MS1 run on diniobium pentoxide (Nb₂O₅) in P2₁/m (remark: doubtful: it includes the strain energy of another functional's geometry) finished: formation energy per atom = -2.74 eV/atom; vs experimental value: Nb2O5 (phase not stated): formation enthalpy = -1940 kJ/mol (298 K)
r²SCAN run on In₇P₂Sb₅ in P1, neutral vacant P site (site 1 of 2), 28-atom simulation cell finished: avg. 1NN radial relaxation around the defect (+ outward, − inward) = -0.298 Å, maximum host-atom displacement = 0.643 Å
PBEsol+DMFT run on CrTi₂N₃ in C2/m, Bi-for-Ti substitution (site 2 of 3), 8.33% Bi substitution finished: maximum long-time d-shell magnetic moment in the paramagnetic phase = 2.472 μ_B, largest instantaneous d-shell moment m_inst = 2.807 μ_B
DFT-LDA run on PtSSe in P-3m1, Ga-for-Pt substitution, 1-in-8 replacement finished: N(E) within ~0.4 eV of E_F = 0.213 states/eV per atom
r²SCAN run on MgBe7C4 in P-43m finished: S-wave velocity of the polycrystalline material = 7.631 km/s, Debye temperature from elastic constants = 1277 K
HSE run on CuYBaSe₃ in P2₁/m finished: mean atomic volume = 27.1 A^3/atom
r²SCAN+D3(BJ) run on Sb₃AsTe₃ in C2/m, neutral antisite Te on the Sb sublattice (site 3 of 3), 42-atom simulation cell finished: avg. 1NN radial relaxation around the defect (+ outward, − inward) = 0.049 Å, maximum host-atom displacement = 0.121 Å
HSE run on Cr₃Cu₂SbS₈ in R-3m, Zn-for-Cu substitution, 1-in-4 replacement (remark: doubtful: it includes the strain energy of another functional's geometry) finished: energy of substitution = -1.24 eV
HSE run on Bi₂Ag₂Ba in P-1, Zn-for-Ag substitution (6-fold site), 1-in-12 replacement finished: N(E) within ~0.4 eV of E_F = 0.222 states/eV per atom
GW (G₀W₀@r²SCAN) run on ZnHgMgS₃ in C2, Sb-for-Hg substitution, 1-in-5 replacement finished: computed occupied-unoccupied gap = 1.150 eV
r²SCAN run on Sn₃NiPd₂La₃ in P31m, Sb-for-Sn substitution, 1-in-9 replacement finished: N(E) within ~0.4 eV of E_F = 0.441 states/eV per atom
PET-OMAD-S (machine-learned potential) run on GaAlIn₂P₂As₂ in P2 finished: mean atomic volume = 24.0 A^3/atom
PET-OMat-S (machine-learned potential) run on Au₂Ag₄Pd₃Mn₂ in C2/m finished: S-wave velocity of the polycrystalline material = 1.862 km/s, Debye temperature from elastic constants = 244.6 K
GGA-PBEsol run on YKO₂ in P6₃/mmc, (11-20) surface, 6.9 Å thick finished: E_surf = 1.04 J/m^2
SG4 run on Ga₃ZnPt₄Y₂ in C222, Ge-for-Ga substitution (8-fold site), 1-in-9 replacement finished: energy of substitution = 0.12 eV
r²SCAN run on Al₆GaP₃As₄ in P-1 finished: unit-cell parameter a = 3.647 Å, cell length b = 6.344 Å, c-axis length = 11.05 Å
TASK run on Mo₂W₃S₆Se₄ in Cm, 2D sheet, thickness 1 layer finished: CBM depth below vacuum = 3.76 eV
r²SCAN run on CoSr₃C₃PN₂ in Pm finished: hole conductivity effective mass (directional harmonic mean) = 2.498 m_e
GGA-PBEsol run on Ni4AgIn in F-43m, neutral In vacancy, 24-atom cell, from the pure elements (remark: not the ground state; doubtful) finished: E_f = 2.74 eV
HSEsol run on ordered LiBr₀.₅I₀.₅ in I-42d, (110) surface, 10.7 Å thick finished: computed E_gap = 5.49 eV
HSE run on CuNi₂Ru in R3m, (11-20) surface, 7.7 Å thick finished: E_vac − E_F = 4.04 eV
HSE run on Mg₂BaP₂O₈ in P-3, (10-11) surface, 12.0 Å thick finished: E_surf = 0.45 J/m^2
GGA-PBEsol run on Sn₃BeRu₈Cr₄ in Pm-3m (remark: not the ground state) finished: mean atomic volume = 13.8 A^3/atom
GGA-PBEsol run on TlRuTeO₆ in P312 finished: N(E) within ~0.4 eV of E_F = 0.427 states/eV per atom, spin polarization near the Fermi level = -19.37 %, highest spin magnetic moment among all atomic sites = 0.854 μ_B
r²SCAN-L run on Al₂Ga₄Ca₃ in C2/m finished: N(E) within ~0.4 eV of E_F = 0.379 states/eV per atom
r²SCAN run on scheelite-type yttrium vanadate in I4₁/a finished: mean atomic volume = 11.8 A^3/atom; vs experimental value: YVO4 (I41/amd): volume = 13.28 Å³/atom (diffraction)
HISS run on Ag₂CaSiSe₄ in I222, (100) surface, 3.5 Å thick (remark: doubtful: it includes the strain energy of another functional's geometry) finished: E_surf = 0.20 J/m^2
HSE12 run on GaBaLiP₂ in C2/m, (100) surface, 21.6 Å thick finished: computed min. direct gap = 1.466 eV
AM05 run on SrMgZn2Ge2 in P-3m1, neutral Ge interstitial, 24-atom cell, from the pure elements (remark: doubtful: it includes the strain energy of another functional's geometry) finished: E_f = 1.87 eV
GGA-PBEsol run on Ni5Si2 in P2/m, Pt substituting for Ni (11-fold site), 1 in 20 finished: energy of substitution = -0.06 eV
HSE run on CuAl2-type NiTa₂ in I4/mcm, Mg-for-Ta substitution, 1-in-16 replacement finished: N(E) within ~0.4 eV of E_F = 0.666 states/eV per atom
GGA-PBEsol run on Ni₂TiHfSi₂ in R3m, (11-20) surface, 7.9 Å thick finished: CBM depth below vacuum = 3.99 eV